| compound | space group | case | method | remark | result | measured |
|---|---|---|---|---|---|---|
| GaB₃N₂P₂ | Pmm2 | pressurized to 8 GPa | optB86b-vdW | doubtful | hole mass (harmonic mean over directions) 0.575 m_e | - |
| InGa₅As₃P₃ | P3m1 | - | WC | doubtful: the gap is so narrow that the bands may be inverted | hole mass (harmonic mean over directions) 0.152 m_e | - |
| In₄PAs₂Sb | R3m | ε_biax = -0.75% in the (0001) plane | DFT (PBE) | - | energy relative to the unstrained cell 1.084 meV/atom; mean in-plane stress, positive in tension -0.761 GPa | - |
| HfTa₂Si₆ | C222 | ε_biax = +1.6% in the (010) plane | SCAN | - | density of states within about 0.2 eV of the Fermi level 0.213 states/eV per atom | - |
| CoAgCuPd | P3m1 | - | r2SCAN meta-GGA | - | density of states within about 0.4 eV of the Fermi level 0.697 states/eV per atom; spin polarisation near the Fermi level -58.25 %; largest spin moment on one atom 2.028 μB | - |
| BiScO3 | R3c | -0.5% biaxial strain in the (0001) plane | DFT (PBEsol) | - | mean electron effective mass 0.73 m_e | - |
| MoSTe | - | sheet, +2% biaxial strain in its plane | DFT (PBE) | without LO-TO splitting | highest zone-center phonon frequency 392 cm-1 | - |
| Pb₃ZrTi₂O₉ | Pmm2 | -0.75% axial strain in the [100] direction | DFT (PBEsol) | - | energy relative to the unstrained cell 0.352 meV/atom; uniaxial stress, positive in tension -1.071 GPa | - |
| HfZr₂TiO₈ | C222 | ε_biax = -1% in the (001) plane | DFT-LDA | - | mean electron effective mass 0.75 m_e | - |
| Sc₂TaNbO₈ | P2 | under uniaxial strain of -2.25% in the [001] direction, other dimensions fixed | SevenNet-0 (machine-learned potential) | - | energy relative to the unstrained cell 5.383 meV/atom; uniaxial stress, positive in tension -6.385 GPa | - |
| ordered Mg₀.₇₅Cd₀.₂₅O | Pm-3m | - | GW (G0W0@PBEsol) | - | calculated band gap 2.85 eV | - |
| Re₂Ag | Fmmm | - | DFT (PBEsol) | - | density of states within about 0.2 eV of the Fermi level 0.617 states/eV per atom; mean Fermi velocity 6.602 10⁵ m/s; Drude plasma energy (mean over directions) 7.241 eV; resistivity times mean free path, ρλ (mean over directions) 6.963 10⁻¹⁶ Ω m² | - |
| Sr₃Ga₃Si₂TaO₁₄ | P321 | - | r2SCAN meta-GGA | - | volume 13.2 Å³/atom | volume 13.15 Å³/atom (diffraction) |
| Ta₃VO₁₀ | Pm | pressurized to 9 GPa | DFT-LDA | doubtful | mean electron effective mass 1.29 m_e | - |
| Rh2O3(II)-type In₂O₃ | - | ε_biax = +1% in the (001) plane | DFT (PBE) | - | volume 13.0 Å³/atom | unstrained In2O3 (R-3c): volume 12.61 Å³/atom (diffraction) |
| RuIr | Pm-3m | - | r2SCAN meta-GGA | - | net magnetic moment 1.18 μB/atom | - |
| Pb2TiSnO6 | Pmm2 | +0.5% biaxial strain in the (010) plane | vdW-DF-cx | - | mean electron effective mass 0.59 m_e | - |
| SrMg₂P₂ | P-3m1 | in the SrMg₂As₂ lattice | PBEsol+D3(BJ) | - | hole mass (harmonic mean over directions) 0.319 m_e | - |
| P2TeO8 | Pnnm | started as Pnnm | r2SCAN meta-GGA | doubtful: it includes the strain energy of another functional's geometry | formation energy -1.69 eV/atom | - |
| ordered MoSe₀.₂₅Te₁.₇₅ | P3m1 | - | DFT-LDA | doubtful | mean electron effective mass 0.57 m_e | - |
| ordered MoS₀.₅Se₁.₅ | Pmn2₁ | ε_biax = -1.6% in the (001) plane | MACE-MPA-0+D3(BJ) (machine-learned potential) | - | volume 19.3 Å³/atom | - |
| Al | Im-3m | - | PW91 | - | density of states at the Fermi level 0.416 states/eV per atom; mean Fermi velocity 16.44 10⁵ m/s | - |
| NaLiTaNbO6 | R3 | - | RPBE | - | calculated smallest direct gap 3.249 eV | - |
| CsCu3S2 | C2/m | - | PET-OMat-S (machine-learned potential) | - | lowest optical phonon at the zone centre (negative if imaginary) 42.71 cm⁻¹ | - |
| CoZnO₂ | P3m1 | (0001) biaxial strain, ε∥ = +1.5%, ε⊥ = 0 | DFT (PBE) | not the ground state | net magnetic moment 0.75 μB/atom | - |
| LiCrOF₃ | P2₁ | - | PBE+U | - | lattice constant a 5.173 Å; lattice constant b 5.065 Å; lattice constant c 5.996 Å; β of the conventional cell 115.2 ° | - |
| baddeleyite-type NbNO | P2₁/c | -3% axial strain in the [001] direction | DFT (PBE) | - | longest distance from Nb to its first shell of neighbours 2.176 Å; mean transverse strain 0.720 % | - |
| ordered W₀.₇₅Mo₀.₂₅O₃ | I4mm | pressurized to 12 GPa | RPBE | - | calculated smallest direct gap 0.319 eV | - |
| HfSnGe3SiN8 | Pm | - | DFT (PBEsol) | doubtful: it includes the strain energy of another functional's geometry | formation energy -0.44 eV/atom | - |
| BP | P-6m2 | ε_biax = -1% in the (0001) plane | rev-vdW-DF2 | - | energy relative to the unstrained cell 5.363 meV/atom; mean in-plane stress, positive in tension -5.430 GPa | - |
| InGaN2 | R3m | -1% uniaxial strain along [0001] | DFT (PBEsol) | - | volume 13.3 Å³/atom | - |
| Ru7Ni | P4/mmm | - | PET-OMat-S (machine-learned potential) | - | lowest optical phonon at the zone centre (negative if imaginary) -215.9 cm⁻¹ | - |